crystal  symmetry  case  method  remark  result  observed
NiBaGe  -  thin (001)-oriented layer, ≈8-Å-thick layer with the outermost Ge substituted by Ga, indices in the ordered crystal's lattice basis  r²SCAN  -  mean density of states in a window of roughly ±0.2 eV centred on EF 0.859 states/eV per atom  -
SnFe2ScO6  R3  neutral Fe-on-Sc antisite, simulation box of 40 atoms  r²SCAN  -  average outward displacement of the defect's nearest neighbors -0.023 angstrom; maximum change in position of a host atom 0.115 angstrom  -
In4AuPdSr2 (010)  Amm2  thickness t = 9.1 Å  rev-vdW-DF2  doubtful: it includes the strain energy of another functional's geometry  surface energy γ 0.9 J m⁻²  -
RhY6Te2  P31m  substitutional S on the Te site, sublattice concentration 1/6  PET-OMat-S (machine-learned potential)  -  substitutional energy 0.0 eV  -
NbTiSi4  C2/m  -  mBEEF  -  mean density of states in a window of roughly ±0.4 eV centred on EF 0.382 states/eV per atom  -
Cu3Ni4  I4/mmm  -  PBEsol+DMFT  -  largest long-lived d-shell local moment in the paramagnetic state 0.287 μB; largest instantaneous d-shell magnetic moment 1.013 μB; m*/m_band 2.109  -
HfAuAl  P-6m2  (11-20) surface, 11.0 Å film  HSE06  -  calculated band gap 0.0 eV  -
RuOsK2O6  R-3m  -  GAM  -  total magnetic moment per atom 0.0 μB/atom  -
NiO  R-3m  substitutional Re on the Ni site, sublattice concentration 1/14  DD-RSH-CAM  doubtful: the moment doesn't fit the electron count, so bands are partly filled on this k-mesh  calculated largest spacing between adjacent energy levels near the Fermi level 3.758 eV; calculated energy separation between the highest filled and lowest empty states 0.000 eV; net spin magnetic moment per cell 0.750 μB; highest spin moment of any atom 1.770 μB  undoped NiO (R-3m): band gap = 3.5 eV (4 K, optical reflectivity)
GaAgAuSc (110)  F-43m  thickness t = 9.2 Å  r2SCAN+SOC  -  electron work function 4.0 eV  -
Y8C3NS4  R-3m  P substituting for S (site 2 of 2), 1 in 8  r²SCAN  -  lattice parameter a 7.410 angstrom; cell length c 18.94 angstrom; ⟨d⟩ from the doped site to its 6 NNs 2.776 angstrom; volume change per atom 0.566 %  -
Sn4Rh3 (11-20)  R-3m  thickness t = 10.2 Å  PBEsol  -  mean density of states in a window of roughly ±0.2 eV centred on EF 0.573 states/eV per atom  -